{"formula": "YAl5N6", "sg": "C2/m", "xc": "DFT-PBE", "directionally averaged hole effective mass (harmonic mean) [m_e]": 0.514}
{"formula": "Mg2BiSb3O12", "sg": "Cmm2", "xc": "DFT-PBEsol", "directionally averaged hole effective mass (harmonic mean) [m_e]": 1.536, "Hill-averaged shear modulus GH [GPa]": 86.18, "Hill Young's modulus EH [GPa]": 219.5, "ω_max(Γ) of the simulation cell [cm^-1]": 739.1, "energy of mixing ΔE_mix (reference states: MgBi2O6 and MgSb2O6, both in space group P42/mnm) [meV per atom]": 3.415, "νH": 0.274}
{"formula": "Ag2AlF5", "sg": "P4/mmm", "xc": "DFT-PBEsol", "remark": "doubtful", "directionally averaged hole effective mass (harmonic mean) [m_e]": 2.268}
{"formula": "WMoS2Te2", "sg": "Cm", "case": "nanosheet, 1 layer", "xc": "r²SCAN+D3(BJ)", "directionally averaged hole effective mass (harmonic mean) [m_e]": 0.522}
{"formula": "ordered GeS0.5Se0.5", "sg": "P21/m", "case": "nanosheet, 2 layers", "xc": "rev-vdW-DF2", "remark": "doubtful", "directionally averaged hole effective mass (harmonic mean) [m_e]": 0.313}
{"formula": "HfZr2Si3N8", "sg": "P1", "xc": "DFT-PBEsol", "directionally averaged hole effective mass (harmonic mean) [m_e]": 1.502, "energy of mixing ΔE_mix (reference states: Zr3Si3N8 and Hf3Si3N8, both in space group R3) [meV per atom]": 0.358}
{"formula": "ordered GaP0.8Sb0.2", "sg": "I-4m2", "xc": "DFT-PBEsol", "directionally averaged hole effective mass (harmonic mean) [m_e]": 0.175, "Hill-averaged shear modulus GH [GPa]": 46.67, "Hill Young's modulus EH [GPa]": 116.2, "single-crystal elastic constant C11 [GPa]": 148.3, "single-crystal elastic constant C12 [GPa]": 26.10}
{"formula": "Li16Nb2P8O", "sg": "R-3", "xc": "DFT-PBEsol", "directionally averaged hole effective mass (harmonic mean) [m_e]": 1.181}
{"formula": "Al2InNP2", "sg": "Pm", "xc": "DFT (r2SCAN)", "remark": "doubtful", "directionally averaged hole effective mass (harmonic mean) [m_e]": 0.482}
{"formula": "InAlGa2O6", "sg": "R3", "xc": "DFT-PBE", "remark": "doubtful", "directionally averaged hole effective mass (harmonic mean) [m_e]": 1.653}
{"formula": "CdMg3S3Se", "sg": "R3m", "xc": "DFT-PBEsol", "directionally averaged hole effective mass (harmonic mean) [m_e]": 0.559, "ω_max(Γ) of the simulation cell [cm^-1]": 334.6}
{"formula": "Y6TaNbO14", "sg": "C2/m", "xc": "DFT-PBE", "directionally averaged hole effective mass (harmonic mean) [m_e]": 1.759}
{"formula": "ordered Mg3As1.5P0.5", "sg": "R-3m", "xc": "DFT-PBE", "directionally averaged hole effective mass (harmonic mean) [m_e]": 0.491}
{"formula": "Al4PAs2Sb", "sg": "P3m1", "xc": "DFT-PBE", "directionally averaged hole effective mass (harmonic mean) [m_e]": 0.271, "Hill-averaged shear modulus GH [GPa]": 36.42, "Hill Young's modulus EH [GPa]": 91.88, "single-crystal elastic constant C11 [GPa]": 117.2, "single-crystal elastic constant C12 [GPa]": 41.86}
{"formula": "ZrSnHf2Si2O12", "sg": "C2", "xc": "DFT-PBEsol", "remark": "doubtful", "directionally averaged hole effective mass (harmonic mean) [m_e]": 3.073}
{"formula": "BaSrC4N4S4", "sg": "C2", "xc": "WC", "directionally averaged hole effective mass (harmonic mean) [m_e]": 1.979}
{"formula": "WAsBr", "sg": "P63mc", "xc": "r²SCAN+D3(BJ)", "directionally averaged hole effective mass (harmonic mean) [m_e]": 2.071}
{"formula": "Hg2Mg3Zn3S4Se4", "sg": "P1", "xc": "DFT-PBE", "directionally averaged hole effective mass (harmonic mean) [m_e]": 0.314, "energy of mixing ΔE_mix (reference states: HgZn3S2Se2 and HgMg3S2Se2, both in space group Cm) [meV per atom]": 5.240}
{"formula": "Mg4SiGe3N8", "sg": "P1", "xc": "mBJ", "remark": "doubtful", "directionally averaged hole effective mass (harmonic mean) [m_e]": 2.268}
{"formula": "Ga2TeSe", "sg": "P-3m1", "case": "sheet, 3 layers", "xc": "r²SCAN+D3(BJ)", "directionally averaged hole effective mass (harmonic mean) [m_e]": 1.478}
{"formula": "CdHfAs2O8", "sg": "I-4m2", "xc": "DFT-PBE", "directionally averaged hole effective mass (harmonic mean) [m_e]": 1.060}
{"formula": "Cd3MgZn2Te6", "sg": "P31m", "xc": "DFT-PBEsol", "directionally averaged hole effective mass (harmonic mean) [m_e]": 0.235, "Hill-averaged shear modulus GH [GPa]": 15.52, "Hill Young's modulus EH [GPa]": 41.49, "ω_max(Γ) of the simulation cell [cm^-1]": 232.0, "energy of mixing ΔE_mix (reference states: CdZnTe2 and CdMgTe2, both in space group P3m1) [meV per atom]": -1.292, "νH": 0.337}
{"formula": "ScAlTaVO8", "sg": "I-4", "xc": "DFT (r2SCAN)", "directionally averaged hole effective mass (harmonic mean) [m_e]": 1.458}
{"formula": "Hf2ZrS6", "sg": "C2/m", "xc": "GLLB-SC", "directionally averaged hole effective mass (harmonic mean) [m_e]": 0.728}
{"formula": "B2CSe", "sg": "R3m", "case": "nanosheet, 1 layer", "xc": "rev-vdW-DF2", "directionally averaged hole effective mass (harmonic mean) [m_e]": 0.256}
{"formula": "SiS2", "sg": "P42/nmc", "xc": "r²SCAN+D3(BJ)", "directionally averaged hole effective mass (harmonic mean) [m_e]": 0.974}
{"formula": "half-Heusler LuNiSb", "sg": "F-43m", "lab value": "hole mass 1.2 m_e (300 K, density-of-states mass)", "xc": "DFT-PBEsol", "remark": "doubtful: the gap is so narrow that the bands may be inverted", "directionally averaged hole effective mass (harmonic mean) [m_e]": 0.240}
{"formula": "InGaSe2", "sg": "R3m", "case": "sheet, 1 layer", "xc": "optB88-vdW", "directionally averaged hole effective mass (harmonic mean) [m_e]": 3.041}
{"formula": "SnGeSi2O8", "sg": "P-1", "xc": "DFT-PBEsol", "directionally averaged hole effective mass (harmonic mean) [m_e]": 1.339, "energy of mixing ΔE_mix (reference states: GeSiO4 and SnSiO4, both in space group P21/c) [meV per atom]": 18.46}
{"formula": "Sn3GeSi4C8", "sg": "R3m", "xc": "DFT-PBEsol", "directionally averaged hole effective mass (harmonic mean) [m_e]": 0.455, "energy of mixing ΔE_mix (reference states: SnSiC2 and GeSiC2, both in space group R3m) [meV per atom]": 14.98}
{"formula": "Ge2PbSiN4O2", "sg": "P1", "xc": "DFT-PBEsol", "remark": "doubtful", "directionally averaged hole effective mass (harmonic mean) [m_e]": 2.005}
{"formula": "Ti3VO8", "sg": "Cm", "xc": "DFT (r2SCAN)", "remark": "doubtful", "directionally averaged hole effective mass (harmonic mean) [m_e]": 4.698}